Calculations on SeO2 (P42/mbc) (-3.6% uniaxial strain along [100]) with r²SCAN+D3(BJ) yield a volume of 14 Å³/atom. Experiment gives unstrained SeO2 (P42/mbc) a volume of 14.58 Å³/atom (139 K, diffraction). With DFT-PBEsol, we obtain for strontium pyrotantalate (Sr₂Ta₂O₇) (Cmc2₁) a volume of 14 Å³/atom. When it is measured, the volume is 13.84 Å³/atom (diffraction). With MACE-MPA-0+D3(BJ) (machine-learned potential), we obtain for Bi₆S₂Te₇ (C2/m) a volume of 32 Å³/atom. With rMS-RPBEl, we obtain for Cu₂NiSn intermetallic (P4/mmm) a volume of 13 Å³/atom. Experimentally, Cu2NiSn (Fm-3m) has a volume of 13.26 Å³/atom (diffraction). With DFT-r2SCAN, we obtain for BaPdPb₃ intermetallic (I4mm) a volume of 30 Å³/atom. Calculations on CuZnS₂O₈ (C2/m) (+0.75% biaxial strain parallel to (001)) with SevenNet-l3i5 (machine-learned potential) yield a volume of 12 Å³/atom. Calculations on VPdAu intermetallic (Pmmm) with DFT-r2SCAN yield a volume of 15 Å³/atom. With r²SCAN+D3(BJ), we obtain for C5H12Cl2N4OZn (P-1) (at 1.5 GPa) a volume of 9 Å³/atom. Experimentally, C5H12Cl2N4OZn (P-1) at ambient pressure has a volume of 11.14 Å³/atom (100 K, diffraction). With HSE06+D3, we obtain for C₆H₂B₂Cl₂O₄ (P1̄) a volume of 14 Å³/atom. Experiment gives it a volume of 13.04 Å³/atom (100 K, diffraction). With DFT-r2SCAN, we obtain for Tl₂MgCl₂I₂ (I4/mmm) (P = 1.5 GPa) a volume of 30 Å³/atom. Calculations on In2Al3AsP4 (R3m) with HISS yield a volume of 23 Å³/atom. Calculations on hafnium oxide (Hf₂O) (P4₂/mnm) with rMS-RPBEl yield a volume of 15 Å³/atom. Calculations on NiTi intermetallic (P31m) (-2% uniaxial strain parallel to [0001]) with PET-OMat-S (machine-learned potential) yield a volume of 14 Å³/atom. In the lab, unstrained NiTi (P21/m) shows a volume of 13.64 Å³/atom (diffraction). Calculations on Al₄NAs₃ (Pmm2) with PET-OMAD-S (machine-learned potential) yield a volume of 19 Å³/atom. Calculations on anti-Ruddlesden–Popper Ca4As2O (I4/mmm) (-1.5% biaxial strain in the (100) plane) with PET-MAD-S 1.6 (machine-learned potential) yield a volume of 22 Å³/atom. With r²SCAN+rVV10, we obtain for beta-tin(II) selenide (-3% biaxial strain parallel to (001)) a volume of 25 Å³/atom. In the lab, unstrained SnSe (Fm-3m) shows a volume of 27.27 Å³/atom (diffraction).